DFT results

compound & symmetry & system & functional & remark & result & expt. \\
\hline
Sn$_2$PbGeSe$_2$Te$_2$ & Pm & - & r2SCAN+rVV10 & - & V/N 29 Å^3/atom & - \\
BaPdSn & P6$_3$/mmc & lattice fixed to that of BaCuSn & DFT-LDA & - & theoretical band gap 0.0 eV & - \\
KCaBiI6 & P312 & +1.6% biaxial strain in the (0001) plane, other dimensions held & r2SCAN meta-GGA & without LO-TO splitting & highest phonon wavenumber at q = 0 (without LO–TO splitting) 170 1/cm & - \\
ordered In$_{0.8}$Al$_{0.2}$As & Imm2 & - & HSE06 hybrid DFT & - & theoretical band gap 0.8 eV & - \\
AuSeO$_3$ & P-1 & - & r2SCAN+D3(BJ) & doubtful & harmonic mean of the directional hole effective masses 1.100 m₀ & - \\
Cu$_4$TiTe$_4$ & I-42m & - & DFT (PBEsol) & - & theoretical band gap 0.9 eV & - \\
Ba2Lu2O5 & P4/mmm & - & LDA (VWN) & - & theoretical band gap 2.0 eV & - \\
SbAlSe$_3$ & R3m & - & rVV10 & without LO-TO splitting & highest phonon wavenumber at q = 0 (without LO–TO splitting) 301 1/cm & - \\
Ag$_2$Si & Immm & - & DFT (PBEsol) & - & V/N 16 Å^3/atom & - \\
SrCu$_2$SiS$_4$ & I-42m & biaxially strained by +1.2% in the (001) plane & HSE06 hybrid DFT & - & lowest zone-center optical phonon frequency (negative if imaginary) 50.59 1/cm & - \\
InPS4 & I-4 & +1.5% uniaxial strain along [001] & r2SCAN meta-GGA & - & strain energy E$_s$ 0.273 meV per atom; uniaxial stress σ (positive in tension) 0.230 GPa & - \\
Sr$_3$MgO & Pm-3m & - & r2SCAN meta-GGA & - & V/N 30 Å^3/atom & - \\
wurtzite BeSe & P63mc & - & rev-vdW-DF2 & - & energy relative to zinc blende 7.42 meV per atom & - \\
AuSn & P21/m & - & DFT (PBEsol) & - & V/N 21 Å^3/atom & AuSn (P63/mmc): volume 22.35 Å³/atom (diffraction) \\
B3 BeS & - & biaxially strained by +1.5% in the (110) plane & DSH & - & theoretical band gap 4.6 eV & unstrained BeS (F-43m): band gap 5.5 eV \\
CrSi$_2$ & P6$_4$22 & - & DFT (PBEsol) & - & V/N 12 Å^3/atom & volume 12.02 Å³/atom (diffraction) \\
ZnSiN$_2$ & I-42d & biaxially strained by -1% in the (110) plane & HSE06 hybrid DFT & - & lowest zone-center optical phonon frequency (negative if imaginary) 188.4 1/cm & - \\
3R-YCuO$_2$ & - & - & r2SCAN meta-GGA & - & strong optical absorption onset E$_{onset}$ at 10 μm⁻¹ 3.128 eV; reflectance (589 nm) 15.75 %; index of refraction at 589 nm 2.316; 589 nm extinction coefficient 0.000; index of refraction at 193 nm 2.160; 193 nm extinction coefficient 0.901 & - \\
PtAg$_3$Zn$_4$ & P4/mmm & - & r2SCAN meta-GGA & doubtful & lattice constant c 14.20 Å & - \\
CaHfIrAl & F-43m & - & HSE06 hybrid DFT & - & theoretical smallest valence-to-conduction band gap at the same k-point 2.317 eV; harmonic mean of the directional hole effective masses 0.586 m₀ & - \\
B19 TiPt & Pmma & -1% biaxial strain in the (001) plane & r2SCAN+SOC & - & mean density of states in a window of roughly ±0.2 eV centred on E$_F$ 0.811 states/eV per atom; mean Fermi velocity ⟨v$_F$⟩ 3.726 10⁵ m/s; strain energy E$_s$ 4.017 meV per atom; mean in-plane normal stress in the tension-positive convention -4.308 GPa & - \\
Si$_2$N$_2$O & Cmc2$_1$ & biaxially strained by -1.5% in the (010) plane & PET-OMAD-S (machine-learned potential) & - & Tr(κ$_L$)/3 at 300 K 63.49 W/(m·K); isotropic average of the lattice thermal conductivity tensor at 300 K in the absence of isotopic disorder 64.36 W/(m·K) & - \\
TiWPtAl3 & Amm2 & - & r2SCAN meta-GGA & - & lattice constant a 4.194 Å; cell length b 3.641 Å; lattice constant c 11.82 Å; mass per unit volume 9.342 g/cc; average nearest-neighbor distance ⟨d$_{NN}$⟩ 2.631 Å & - \\
ordered W$_{0.5}$Mo$_{0.5}$Se$_2$ & Cm & - & r2SCAN+D3(BJ) & - & lattice constant a 13.17 Å; cell length b 3.302 Å; lattice constant c 5.721 Å; mass per unit volume 8.034 g/cc; average nearest-neighbor distance ⟨d$_{NN}$⟩ 2.524 Å; mean bond length at the Se site for 3-fold coordination 2.527 Å & - \\
Sc$_4$PAsBi$_2$ & P2/m & external pressure of 1 GPa & DFT-LDA & - & mean density of states in a window of roughly ±0.2 eV centred on E$_F$ 0.323 states/eV per atom & - \\
scheelite-type CaMoO$_4$ & - & biaxially strained by -2% in the (001) plane & SCAN & - & V/N 13 Å^3/atom & unstrained CaMoO4 (I41/a): volume 12.99 Å³/atom (298 K, diffraction) \\
SrCdO2 & P3121 & - & HSE06 hybrid DFT & - & theoretical smallest valence-to-conduction band gap at the same k-point 2.849 eV & - \\
Ti$_2$SnPtS$_8$ & P3m1 & - & r2SCAN0 & - & theoretical smallest valence-to-conduction band gap at the same k-point 2.035 eV & - \\
ZrNbSe$_4$ & I-4m2 & - & PET-OMAD-S (machine-learned potential) & - & elastic tensor component C$_{44}$ 22.59 GPa; ν$_H$ 0.209; longitudinal sound velocity v$_l$ (polycrystalline) 4.235 km/s; aggregate shear-wave velocity V$_S$ 2.568 km/s; Debye temperature derived from elastic moduli 298.1 K & - \\
Au$_2$CuSn & R3m & - & PET-OMAD-S (machine-learned potential) & without LO-TO splitting & highest phonon wavenumber at q = 0 (without LO–TO splitting) 191 1/cm & - \\
MgZn$_2$Se$_3$ & Pmn2$_1$ & lattice fixed to that of MgZn$_2$S$_3$ & DD-PBE0 & - & theoretical smallest valence-to-conduction band gap at the same k-point 3.493 eV & - \\
Sc$_2$RhZn$_3$ & R-3m & - & DFT (PBEsol) & - & mean density of states in a window of roughly ±0.2 eV centred on E$_F$ 0.816 states/eV per atom; shear modulus (VRH average) 52.37 GPa; polycrystalline Young's modulus (Hill) 136.9 GPa; elastic tensor component C$_{11}$ 174.5 GPa; elastic tensor component C$_{12}$ 89.97 GPa; elastic tensor component C$_{13}$ 83.96 GPa & - \\